DFT results

When Hf2TiO6 (P-3m1) is calculated with vdW-DF-cx, the calculated smallest direct gap is 2.422 eV. When LiScAuAl (F-43m) is calculated with PBEsol, the calculated smallest direct gap is 1.175 eV. When AgC2N3 (Pnma) (-1% isotropic strain within the (001) plane) is calculated with HSE06, the calculated smallest direct gap is 5.085 eV. We ran r2SCAN-L on Sr4GeTeI2 (P2/m) (+3% [100] uniaxial strain) and found that its calculated smallest direct gap is 0.324 eV. We ran HSEsol on CuNO3 (R-3c) and found that its calculated smallest direct gap is 1.932 eV, its hole mass (harmonic mean over directions) is 2.830 m_e, its shear modulus (Hill average) is 13.19 GPa, its Young's modulus (Hill average) is 37.05 GPa, its elastic constant C11 is 103.5 GPa and its elastic constant C12 is 71.98 GPa. When Ba2SSe (P4/mmm) is calculated with SCAN0, the calculated smallest direct gap is 3.867 eV. We ran DD-RSH-CAM on Mg3Cd3Se5Te (P3m1) and found that its calculated smallest direct gap is 1.887 eV. When SiSSe (Ima2) (at 6 GPa) is calculated with GW (G₀W₀@HSE06), the calculated smallest direct gap is 3.861 eV. When tetragonal HfO2 (-3% isotropic strain within the (110) plane) is calculated with r²SCAN, the calculated smallest direct gap is 5.063 eV. Experiment gives unstrained HfO2 (monoclinic, P21/c) a smallest direct gap of 5.61 eV (powder, 300 K, diffuse reflectance). We ran RS-DDH on AlAs (+1.5% [110] uniaxial strain) and found that its calculated smallest direct gap is 2.671 eV. Experiment gives unstrained AlAs (zinc blende, F-43m) a smallest direct gap of 3.03 eV (300 K). When BaAgP (P-6m2) (-1.5% [0001] uniaxial strain) is calculated with HSE06, the calculated smallest direct gap is 1.417 eV, the energy relative to the unstrained cell is 1.651 meV/atom and the uniaxial stress, positive in tension is -1.295 GPa. We ran DD-PBE0 on TlBiF4 (P4/mmm) and found that its calculated smallest direct gap is 6.205 eV.